DFT results

Crystal, Space group, System, Functional, Remark, Result, lab value
L12 Ni3Fe (111) surface, -, 6.1 Å thick layer, DFT-LDA, doubtful: it includes the strain energy of another functional's geometry, surface energy γ 2.58 J m-2, -
TiBr4, C2/c, -, DFT-LDA, -, mean atomic volume 26.9 A^3/atom, TiBr4 (Pa-3): volume = 35.67 Å³/atom (diffraction)
Mo1 Si2 Ti1 (100) surface, Pmn21, 5.9 Å thick layer, GGA-PBEsol, -, surface energy γ 2.17 J m-2, -
Fe1 Ru1 (001) surface, Fd-3m, 3.7 Å thick layer, r²SCAN+rVV10, not the ground state, N(E) within ~0.2 eV of E_F 1.176 states/eV per atom; degree of spin polarisation around E_F -7.07 %; highest spin moment of any atom 2.953 μ_B, -
Cl18 Pb2 Si1 Zn3, -, two-dimensional structure, r²SCAN, -, electron effective mass m* 1.83 m0, -
Ba2 O9 Sr1 Ti3, P-3m1, -, r²SCAN, -, formation energy from the elements -3.42 eV/atom, -
zinc blende GaN (110) surface, F-43m, 9.5 Å thick layer, HSE06@PBE, -, electron affinity (EA) 3.85 eV, GaN (P63mc): electron affinity = 4.1 eV
MoFePtNi, P4mm, "(110) surface, 5.7 Å film", PET-OMat-S (machine-learned potential), -, surface energy γ 2.44 J m-2, -
Cs2 O1, R-3m, -, GGA-PBE, -, calculated energy gap 0.56 eV, band gap = 2.0 eV (n-type)
Mo1 Re1 S4, Pmmn, "two-dimensional structure, layer number N = 1", LDA (VWN), -, N(E) within ~0.2 eV of E_F 0.508 states/eV per atom, -
CdMgSTe, P3m1, -, GGA-PBEsol, -, calculated min. direct gap 0.570 eV, -
4H-SiC, P63mc, "Al substituting for Si (AlSi) (site 1 of 2), substitution level 1/16", r²SCAN+D3(BJ)-ATM, -, substitutional energy 1.78 eV, -
C1 Ge1 Re2 Y1, Cmcm, -, PET-MAD-S 1.6 (machine-learned potential), -, mean atomic volume 15.9 A^3/atom, -
Ge1 O4 Sn1 (001) surface, P21/c, 7.6 Å thick layer, rigid-ion Morse (force field), -, surface energy γ 1.95 J m-2, -
Ti6CN5, P2/m, "V substituting for Ti (site 1 of 4), 16.7% V", GGA-PBEsol, -, N(E) within ~0.4 eV of E_F 0.413 states/eV per atom, -
HfW5N6, P-31m, "neutral W vacancy (site 3 of 3), 36-atom cell, from the pure elements", PET-OMAD-S (machine-learned potential), -, defect formation enthalpy ΔH_f -0.50 eV, -
RbGeBrI2, Cm, -, GGA-PBEsol, -, a 8.259 angstrom; unit cell dimension b 8.252 angstrom; c-axis lattice parameter 5.498 angstrom; ρ_calc 4.359 g/cm^3; average nearest-neighbor distance 2.956 angstrom; mean nearest-neighbour (NN) separation for bromine 2.535 angstrom, -
B1 SnC, -, -, PBE+D3, doubtful, N(E) within ~0.4 eV of E_F 0.377 states/eV per atom, -
9R Li, -, "neutral monovacancy (VLi) (site 2 of 2), 48-atom supercell, referenced to the pure elements", rSCAN, doubtful: it includes the strain energy of another functional's geometry, defect formation enthalpy ΔH_f 0.59 eV, -
Ge2 La1 Ti1 (001) surface, Cmcm, 4.1 Å thick layer, DFT-LDA, -, calculated energy gap 0.00 eV, -
Al1 N3 Sc2, P21/m, "neutral Sc monovacancy (VSc) (site 1 of 2), 24-atom supercell", DFT-LDA, doubtful, total spin magnetic moment of the cell 0.178 μ_B; highest spin moment of any atom 0.032 μ_B, -
As3 B2 Ga1 (100) surface, Imm2, 5.4 Å thick layer, GGA-PBE, -, surface energy γ 0.86 J m-2, -
Fe2PBr, P4mm, "sheet, 1 layer", DFT-LDA, -, N(E) within ~0.2 eV of E_F 0.554 states/eV per atom; degree of spin polarisation around E_F -8.53 %; highest spin moment of any atom 2.560 μ_B, -
Al1 Sb1 (110) surface, F-43m, 4.4 Å thick layer, GGA-PBEsol, -, valence band maximum below the vacuum level 5.16 eV, ionisation energy = 5.22 eV ((110) face)